DFT results

formula	symmetry	system	theory	remark	result	lab value
ordered MgIn1.5Ga0.5O4	R-3m	on the lattice of Cd2In3GaO8	HSE06	-	theoretical lowest direct bandgap 3.123 eV	-
Al4 As1 N3	Pmm2	-	r²SCAN+SOC	-	theoretical band-gap energy 0.0 eV	-
ordered W0.625Mo0.375	P4/mmm	-	MACE-MPA-0 (machine-learned potential)	-	formation energy from the elements 0.0 eV/atom	-
F5 Li1 Tl4	I4/m	-	r2SCAN	-	CBM effective mass 0.39 m_0	-
Al1 Fe2 Sc2	Immm	-	MACE-MPA-0 (machine-learned potential)	-	shear modulus (VRH average) 44.22 GPa; Young's modulus E in the Hill approximation 114.2 GPa; polycrystalline Poisson's ratio ν (Hill average) 0.291; longitudinal wave velocity of the polycrystalline aggregate 5.693 km s⁻¹; v_t (polycrystal) 3.090 km s⁻¹; Debye temperature derived from elastic moduli 404.1 K	-
SrAgSi	I-4m2	-	PBEsol	-	density of electronic states g(E) within roughly 0.2 eV on either side of the Fermi level 0.600 states/eV per atom; shear modulus (VRH average) 23.82 GPa; Young's modulus E in the Hill approximation 62.63 GPa; elastic stiffness c11 82.94 GPa; elastic stiffness c12 31.47 GPa; elastic stiffness c13 46.30 GPa	-
Na2LaBiSe4	P2/m	-	r2SCAN	-	mean clamped-ion dielectric constant 6.887; polarization-averaged long-wavelength refractive index 2.624	-
Nb1 O5 Sb1	P4/n	-	PET-OMat-S (machine-learned potential)	-	shear modulus (VRH average) 37.40 GPa; Young's modulus E in the Hill approximation 89.08 GPa; elastic stiffness c11 108.0 GPa; elastic stiffness c12 14.86 GPa; elastic stiffness c13 25.91 GPa; elastic stiffness c33 83.83 GPa	-
In2GaPSb2	P-4m2	-	r²SCAN+rVV10+SOC	-	theoretical band-gap energy 0.0 eV	-
Pb1 S5 Sn4	C2/m	-	PET-MAD-S 1.6 (machine-learned potential)	-	volume 25 Å³/atom	-
ordered Ge0.375Si0.625	R3m	-	HSE12s	-	volume 21 Å³/atom	-
Ag1 Au2 In6 Ni3	R-3	-	PBEsol+DMFT	-	largest paramagnetic-state d-shell local moment at long times 0.047 μ_B; largest instantaneous d-shell magnetic moment 0.957 μ_B; quasiparticle mass enhancement factor m*/m_b 1.119	-
monoclinic HfO2	-	-	LDA	doubtful: it includes the strain energy of another functional's geometry	formation energy from the elements -4.0 eV/atom	formation enthalpy = -1144.7 kJ/mol, or -3.9547 eV/atom (monoclinic, 298 K)
Mo1 Rh2	Cmcm	on the lattice of MoPd2	HISS	-	density of electronic states g(E) within roughly 0.2 eV on either side of the Fermi level 0.617 states/eV per atom	-
In3 La1 Sc2 Te6	Cm	-	r2SCAN	-	volume 34 Å³/atom	-
O1 S8 W3	Cmmm	-	PET-MAD-S 1.6 (machine-learned potential)	-	shear modulus (VRH average) 54.76 GPa; Young's modulus E in the Hill approximation 137.3 GPa; maximum zone-centre vibrational frequency of the computational cell 532.4 cm⁻¹; polycrystalline Poisson's ratio ν (Hill average) 0.254; longitudinal wave velocity of the polycrystalline aggregate 6.127 km s⁻¹; v_t (polycrystal) 3.519 km s⁻¹	-
Se2 Ta3	I4/mmm	-	rVV10	-	density of electronic states g(E) within roughly 0.4 eV on either side of the Fermi level 0.558 states/eV per atom	-
Sn3Pb3Si2	P3m1	+1% biaxial strain in the (0001) plane	r2SCAN	without LO-TO splitting	ω_max(Γ) 404 cm⁻¹	-
Au1 Cu1 Li1 P1 Se4	I-4	+1.5% uniaxial strain along [001], other dimensions held	r²SCAN+SOC	-	E_strained − E_unstrained 0.959 meV atom⁻¹; applied uniaxial stress (σ > 0 for tension) 0.914 GPa	-
F6 Hg1 In1 Mo1	P312	on the lattice of MoZnInF6	PET-OMat-S (machine-learned potential)	-	lowest optical phonon frequency at Γ (imaginary shown as negative) -25.64 cm⁻¹	-
Zr2SiGeO8	I-4m2	-1% biaxial strain in the (110) plane	HSE06	-	theoretical band-gap energy 6.5 eV	-
Ga4 Mg1 O7	C2/c	-	HSE06+BSE	-	n at 589 nm including e–h interaction 1.897	-
ordered Mg0.2Cd0.4Zn0.4O	R3m	-2% biaxial strain in the (10-10) plane	SevenNet-0+D3(BJ) (machine-learned potential)	-	volume 14 Å³/atom	-
ordered In0.2Al0.8N	Imm2	-	PBEsol	-	shear modulus (VRH average) 101.7 GPa; Young's modulus E in the Hill approximation 257.8 GPa; polycrystalline Poisson's ratio ν (Hill average) 0.268; H_V (empirical estimate) 15.35 GPa; longitudinal wave velocity of the polycrystalline aggregate 8.645 km s⁻¹	-
B4 Hf1 Mg1	P6/mmm	1 + 1 superlattice	MACE-MPA-0 (machine-learned potential)	-	elastic stiffness c44 70.20 GPa; polycrystalline Poisson's ratio ν (Hill average) 0.191; longitudinal wave velocity of the polycrystalline aggregate 6.711 km s⁻¹; v_t (polycrystal) 4.147 km s⁻¹; Debye temperature derived from elastic moduli 639.1 K	-
Mo1 Ru1 Ti2	Fm-3m	-	PBEsol	-	lowest optical phonon frequency at Γ (imaginary shown as negative) 183.3 cm⁻¹; dimensionless electron–phonon coupling λ_el-ph 0.455; electronic mean free path ℓ at 300 K 6.892 nm	-
Cd1 In4 P4 Se1	R3m	-	r2SCAN	doubtful	average lattice thermal conductivity at 300 K 13.84 W m⁻¹ K⁻¹; lattice contribution to the c-axis thermal conductivity at 300 K 8.996 W m⁻¹ K⁻¹	-
Nb1 Si2	Cmcm	-	PBEsol	-	volume 15 Å³/atom	Nb1 Si2 (P6222): volume = 14.60 Å³/atom (diffraction)
Cl6 Ga1 Tl1	R-3	-	r2SCAN	-	formation energy from the elements -1.0 eV/atom	-
TaNbMoMn	Imm2	-	MACE-MPA-0 (machine-learned potential)	-	volume 16 Å³/atom	-
Sc2FeRuIn2	Amm2	+2.4% uniaxial strain along [100]	N12-SX	doubtful: the k-points may have missed a band edge, or a crossing of bands	theoretical band-gap energy 0.8 eV	-
vacancy-ordered double perovskite Cs2GeCl6	Fm-3m	-	CAM-B3LYP	-	theoretical lowest direct bandgap 6.672 eV	-